Simulation summary

When Au3Mn2Mg (P4/mmm) is calculated with HISS (remark: not the ground state), the volume is 17.5 Å^3/atom.
Measurements on unstrained Fe3Si (Fm-3m) find a volume of 11.24 Å³/atom (diffraction). When Fe3Si (Fm-3m) (-1.6% uniaxial strain along [001]) is calculated with DFT (r2SCAN), the volume is 11.1 Å^3/atom.
When ScFe2VN (P4/mmm) is calculated with TM, the volume is 11.9 Å^3/atom.
When ZrCuSi2 (P4/nmm) is calculated with DFT (LDA), the volume is 14.8 Å^3/atom.
When GaCd2AgSe4 (I-42m) is calculated with PET-OMAD-S (machine-learned potential), the volume is 26.2 Å^3/atom.
When AsP3 (R3) is calculated with DFT (r2SCAN), the volume is 20.6 Å^3/atom.
We ran PET-OMat-S (machine-learned potential) on InAlNa2H8 (Amm2) and found that its volume is 14.5 Å^3/atom.
We ran vdW-DF2 on ZnAs2Te (R3m) and found that its volume is 30.0 Å^3/atom.